Y3GeS2 (P-3m1, no. 164)
functional: r2SCAN+rVV10
formation energy: -1.91 eV per atom

Hg5Se (C2/m, no. 12)
functional: r2SCAN+rVV10
volume per atom: 25.1 Å3/atom

RuSn (P213)
functional: r²SCAN
magnetic moment: 0.00 μ_B/atom

ZrTi2S (Cmcm), (131) surface
functional: r²SCAN
surface energy per unit area: 1.92 J m⁻²

LiGaGe-type LiBeSb (P63mc, no. 186), (10-10) surface
functional: r2SCAN+rVV10
surface energy per unit area: 0.82 J m⁻²

MgGaAlS4 (I-4, no. 82)
functional: r²SCAN
formation energy: -1.23 eV per atom

Fe4Ni3 (P-1, no. 2), (-211) surface
functional: r2SCAN+rVV10
surface energy per unit area: 2.62 J m⁻²

CaV2O6 (C2/m, no. 12)
functional: HSE06
calculated E_g (direct): 4.65 eV
crystal density: 2.90 g/cm3
energy relative to competing phases: -30 meV per atom

TaIr3Al2 (P4/mmm), (102) surface
functional: r²SCAN
surface energy per unit area: 2.71 J m⁻²

Ag2S (Cmcm, no. 63)
functional: an optimally tuned hybrid with spin-orbit coupling
calculated E_g: 1.68 eV
experimental value: Ag2S (α): band gap = 1.0 eV (approximate)

ZrCuSi (Pnma, no. 62), (102) surface
functional: r²SCAN
WF: 3.86 eV

SrICl (Pnma, no. 62)
functional: r2SCAN+rVV10
crystal density: 4.53 g/cm3
energy relative to competing phases: -34 meV per atom
crystal binding energy relative to isolated atoms: 4.04 eV per atom
experimental value: SrICl (phase not stated): density = 4.1 g/cm³ (Eu2+-doped)

Hf3ZrN (Cm, no. 8), (31-1) surface
functional: r²SCAN
surface energy per unit area: 1.98 J m⁻²

Zr3O (P6322, no. 182)
functional: r2SCAN, with faces that a learned potential relaxed and DFT didn't
E_f (5 nm NP, from slabs relaxed by MLIP, not DFT): -1.222 eV per atom

PtSnTe (Pca21), (010) surface
functional: RPBE
RPBE adsorption energy of OH: 1.22 eV
RPBE adsorption energy of OOH: 4.48 eV
difference in adsorption energies ΔΔE_ads(OH − OOH) at the RPBE level: -3.251 eV

Ca3MgTe4 (Cmmm)
functional: r2SCAN+rVV10
crystal density: 4.46 g/cm3
energy relative to competing phases: 30 meV per atom
crystal binding energy relative to isolated atoms: 3.98 eV per atom

TbCoO3 (Pnma, no. 62), (100) surface
functional: r2SCAN+rVV10
remark: about 0.3 eV more on a face of like energy; 4f levels left out
EA (semi-local DFT): 4.77 eV
E_vac − E_VBM (semilocal DFT): 5.77 eV

Ba2FeUO6 (Fm-3m, no. 225)
functional: r2SCAN+U
formation energy: -3.05 eV per atom

YbAl3(BO3)4 (R32)
functional: r²SCAN
degree of elongation of the equilibrium particle shape: 1
flatness of the equilibrium crystal habit: 1.58
mean specific surface energy of the Wulff polyhedron: 1.014 J m⁻²
ΔE_f (5 nm particle): -2.929 eV per atom

BaCu2Te2 (Pnma, no. 62)
functional: HSE06
calculated E_g (direct): 1.23 eV

AlB2-type TaB2 (P6/mmm)
functional: r²SCAN
K_0: 317 GPa
experimental value: bulk modulus = 336.3 GPa (AlB2-type hexagonal, powder, equation of state from high-pressure X-ray diffraction)

RhCuAl2 (Fm-3m, no. 225), (110) surface
functional: BEEF-vdW, on RPBE's structures
ΔE_CO* (BEEF-vdW): -0.94 eV

HfVO4 (C2/m, no. 12), (010) surface
functional: r²SCAN
surface energy per unit area: 1.02 J m⁻²

A15 Ta3Au, (110) surface
functional: r2SCAN+rVV10
surface energy per unit area: 2.98 J m⁻²